Simulation summary

We ran vdW-DF-cx on Ta3B4 (space group Immm, orthorhombic) and found that its density of states within about 0.4 eV of the Fermi level is 0.271 states/eV per atom.
When Ga2Al3Sb5 (space group Imm2) is calculated with DD-r2SCANH, the theoretical smallest direct gap is 1.477 eV.
When Sn3S5Se (space group P31m, trigonal) is calculated with PET-OMAD-S+D3(BJ) (machine-learned potential), the formation energy is -0.6 eV/atom.
When SiS2 (space group I4/mcm) is calculated with PET-OMat-S (machine-learned potential), the formation energy is 0.3 eV/atom. In experiments on SiS2 (Ibam), the formation enthalpy is -0.88 eV/atom (298 K, thermochemical tables).
When Mg2Ga2Se3Te2 (space group P-3m1) is calculated with LDA, the formation energy is -0.8 eV/atom.
When Ga4NP2As (space group Cm, monoclinic) ((001) biaxial strain, ε∥ = +2.4%, ε⊥ = 0) is calculated with r2SCAN (remark: without LO-TO splitting), the highest zone-center phonon is 537 cm-1.
When Hg3Zn3S5Se (space group P3m1, trigonal) is calculated with PBEsol, the lowest optical phonon at the zone centre (negative if imaginary) is 21.29 cm⁻¹.
We ran r2SCAN on Cu6As2O6SeS (space group R3, rhombohedral) and found that its formation energy is -0.4 eV/atom.
When Ba4Se2STe (space group Pmmm, orthorhombic) is calculated with PBEsol, the formation energy is -2.0 eV/atom.
When In4Al2PSb5 (space group P3m1, trigonal) ((0001) in-plane biaxial strain of +3%) is calculated with r2SCAN, the energy relative to the unstrained cell is 17.80 meV/atom and the mean in-plane stress, positive in tension is 2.862 GPa.
We ran WC on TaIrSi (space group F-43m, cubic) ((001) biaxial strain, ε∥ = -2.25%, ε⊥ = 0) and found that its energy relative to the unstrained cell is 29.54 meV/atom and its mean in-plane stress, positive in tension is -12.37 GPa.
When calcium indate (space group Fd-3m, cubic) is calculated with r2SCAN+D3(BJ)-ATM, the mean electronic relative permittivity is 3.715, the long-wavelength refractive index (mean over directions) is 1.927 and the birefringence (extraordinary less ordinary index) is 0.000.
We ran HSEsol on MgCdSe2 (space group P-4m2, tetragonal) ((001) in-plane biaxial strain of -2.4%) and found that its theoretical smallest direct gap is 2.314 eV.
We ran rev-vdW-DF2 on AlBN2 (space group Cm) (+1% biaxial strain in the (100) plane) and found that its energy relative to the unstrained cell is 3.036 meV/atom and its mean in-plane stress, positive in tension is 5.449 GPa.
We ran r2SCAN+D3(BJ) on 1T-SnSe2 (space group P-3m1) and found that its volume is 26 Å³/atom. When SnSe2 (P-3m1) is measured, the volume is 25.64 Å³/atom (diffraction).
We ran PET-OMat-S (machine-learned potential) on Sc2Sn (space group P63/mmc, hexagonal) and found that its lowest optical phonon at the zone centre (negative if imaginary) is 67.02 cm⁻¹.
When RbGaH4 (space group F-43m, cubic) ((111) in-plane biaxial strain of +0.5%) is calculated with HSE06, the theoretical smallest direct gap is 6.083 eV.
We ran SevenNet-l3i5 (machine-learned potential) on Ti4SiC2Sb (space group P-6m2, hexagonal) and found that its elastic constant C44 is 65.48 GPa, its Poisson's ratio (Hill average) is 0.305, its longitudinal speed of sound in a polycrystal is 6.510 km/s, its transverse speed of sound in a polycrystal is 3.447 km/s and its elastic Debye temperature is 475.6 K.
We ran r2SCAN+SOC on SrCaAuAl (space group Amm2, orthorhombic) and found that its formation energy is -0.5 eV/atom.
When Ag2PbS3 (space group Cmc21, orthorhombic) is calculated with vdW-DF3-opt2, the volume is 25 Å³/atom.
We ran HSE06+BSE on Ruddlesden-Popper Ba2ZrO4 (+4.5% shear deformation between [110] and [001]) and found that its refractive index at 589 nm with excitons is 2.169.
When Ti4Pt4Sn3Si (space group Pmm2) is calculated with PET-OMat-S (machine-learned potential), the shear modulus (Hill average) is 61.12 GPa, the Young's modulus (Hill average) is 160.5 GPa, the Poisson's ratio (Hill average) is 0.313, the longitudinal speed of sound in a polycrystal is 4.817 km/s, the transverse speed of sound in a polycrystal is 2.512 km/s and the elastic Debye temperature is 311.6 K.
We ran PBEsol on BaSeO3 (space group P21/m) and found that its shear modulus (Hill average) is 25.68 GPa, its Young's modulus (Hill average) is 65.75 GPa, its Poisson's ratio (Hill average) is 0.280, its longitudinal speed of sound in a polycrystal is 4.038 km/s and its transverse speed of sound in a polycrystal is 2.232 km/s.
When Sr2CaSnTe2Se2 (space group P2/m, monoclinic) (+3.6% shear deformation between [001] and [010]) is calculated with HSE06, the theoretical smallest direct gap is 2.313 eV.